{"compound": "Nb2CAs MAX phase", "experiment": "a = 3.322, c = 11.911 Å (293 K, powder XRD)", "method": "DFT-r2SCAN", "unit cell dimension a [angstrom]": 3.342, "c lattice constant [angstrom]": 11.88}
{"compound": "NaGaSe2", "space_group": "I4/mcm, no. 140", "system": "Na_Ga^{0} defect, 32-site supercell", "method": "DFT-r2SCAN", "remark": "doubtful: the moment doesn't fit the electron count, so bands are partly filled on this k-mesh", "net spin magnetic moment per cell [μB]": 1.105, "largest on-site spin moment [μB]": 0.124}
{"compound": "SnPtS4", "space_group": "P2/m, no. 10", "system": "Te_S defect (next to 1 Pt and 2 Sn), substituted fraction x = 1/16", "method": "PBE0@PBE", "computed largest gap near EF [eV]": 1.651, "computed E_LUMO − E_HOMO [eV]": 1.651}
{"compound": "ZnSiN2", "space_group": "P3m1, no. 156", "system": "In_Si defect, 11.1% In-doped, at a (0001) biaxial strain of -0.75% (ordered structure's axes)", "method": "DFT-PBE", "remark": "doubtful", "net spin magnetic moment per cell [μB]": 0.321, "largest on-site spin moment [μB]": 0.024}
{"compound": "In2GaAl3N6", "space_group": "Cm, no. 8", "method": "DFT-PBE", "unit cell dimension a [angstrom]": 12.14, "b-axis lattice constant [angstrom]": 3.272, "c lattice constant [angstrom]": 7.776}
{"compound": "eta-Hf3N2", "space_group": "R-3m", "system": "Nb substituting for Hf (3-fold site), 1 in 21", "method": "PET-OMat-S (machine-learned potential)", "substitution energy E_sub [eV]": 0.63}
{"compound": "NbMo", "space_group": "P2/m, no. 10", "system": "(100) surface plane, 9.3 Å thick layer", "method": "DFT-r2SCAN", "remark": "doubtful: it includes the strain energy of another functional's geometry", "surface energy [J/m^2]": 2.92}
{"compound": "K2NaAlAs2", "space_group": "Ibam, no. 72", "method": "DFT-PBE", "bulk modulus [GPa]": 22}
{"compound": "PdAsSe", "space_group": "P213", "system": "(110) surface, 12.9 Å film", "method": "DFT-PBEsol", "surface energy [J/m^2]": 0.87}
{"compound": "Ta2VC3", "space_group": "Immm", "system": "(010) surface, 4.4 Å film", "method": "DFT-PBE", "remark": "doubtful: it includes the strain energy of another functional's geometry", "surface energy [J/m^2]": 1.66}
{"compound": "loellingite FeAs2", "system": "Ir_Fe defect, substituted fraction x = 1/8", "experiment": "undoped FeAs2 (marcasite/loellingite type, Pnnm): band gap = 0.2 eV (300 to 550 K, thermal gap, from slope Eg/2kT, resistivity vs temperature)", "method": "DFT-HSE06", "remark": "doubtful: the run may have ended in a false, metastable or unconverged electronic or spin state", "computed largest gap near EF [eV]": 0.402, "computed E_LUMO − E_HOMO [eV]": 0.402, "net spin magnetic moment per cell [μB]": 1, "largest on-site spin moment [μB]": 1.029}
{"compound": "InAlN2", "space_group": "I-42d", "system": "(110) surface, 10.0 Å film", "method": "PW91", "ionization potential (IP) [eV]": 5.35}
{"compound": "ordered MgFeClI2.5Br0.5", "system": "nanosheet", "method": "DFT-r2SCAN", "largest on-site spin moment [μB]": 3.534, "mixing energy relative to isostructural MgFeClBr3 and MgFeClI3 sheets [meV atom⁻¹]": -4.082}
{"compound": "siderite (FeCO3)", "space_group": "R-3c, no. 167", "system": "B_C defect, doped with 25% boron", "method": "DFT-PBEsol", "density of states within about 0.4 eV of the Fermi energy [states/eV per atom]": 0.614, "degree of spin polarisation around EF [%]": -99.07, "net spin magnetic moment per cell [μB]": 17, "largest on-site spin moment [μB]": 3.798}
{"compound": "ScCu3", "space_group": "I4/mmm, no. 139", "system": "(100) surface plane, 3.9 Å thick layer", "method": "PET-OMat-S (machine-learned potential)", "surface energy [J/m^2]": 1.31}
{"compound": "SrCuNiAs2", "space_group": "I-4m2, no. 119", "system": "Bi_As defect, substituted fraction x = 1/10", "method": "DFT-PBEsol", "density of states within about 0.4 eV of the Fermi energy [states/eV per atom]": 0.424}
{"compound": "K2AgInBr6", "space_group": "Fm-3m, no. 225", "method": "SevenNet-l3i5 (machine-learned potential)", "E_form [eV per atom]": -1.18}
{"compound": "ordered AlP0.5As0.5", "space_group": "P3m1, no. 156", "system": "Hg_Al defect (next to 3 As and 1 P), substituted fraction x = 1/18", "method": "rSCAN", "remark": "doubtful: it includes the strain energy of another functional's geometry", "substitution energy E_sub [eV]": 2.51}
{"compound": "Bi2Se3", "system": "V_Bi^{0} defect in a sheet, 35-site supercell", "method": "PBEsol+D3(BJ)", "remark": "doubtful: the moment doesn't fit the electron count, so bands are partly filled on this k-mesh", "net spin magnetic moment per cell [μB]": 1.701, "largest on-site spin moment [μB]": 0.116}
{"compound": "Rb2SnBr3I3", "space_group": "Fmm2, no. 42", "method": "DFT-PBEsol", "remark": "doubtful: the gap is so narrow that the bands may be inverted", "mh* (harmonic average over directions) [m0]": 0.629}
{"compound": "rhombohedral CrBr3", "system": "nanosheet, number of layers: 2", "method": "DFT (LDA)", "ionization potential (IP) [eV]": 6.37}
{"compound": "YRh2Ge2", "space_group": "I4/mmm, no. 139", "system": "Si_Ge defect, doped with 25% silicon", "method": "DFT-PBEsol", "density of states within about 0.4 eV of the Fermi energy [states/eV per atom]": 0.462}
{"compound": "rock-salt SrS", "space_group": "Fm-3m", "system": "Cl substituting for S, 1 in 16", "method": "vdW-DF-C09", "remark": "doubtful", "net spin magnetic moment per cell [μB]": 0.040, "largest on-site spin moment [μB]": 0.003}
{"compound": "rock-salt LuBi", "space_group": "Fm-3m, no. 225", "system": "(001) surface plane, 15.6 Å thick layer", "method": "DFT-PBE", "surface energy [J/m^2]": 0.48}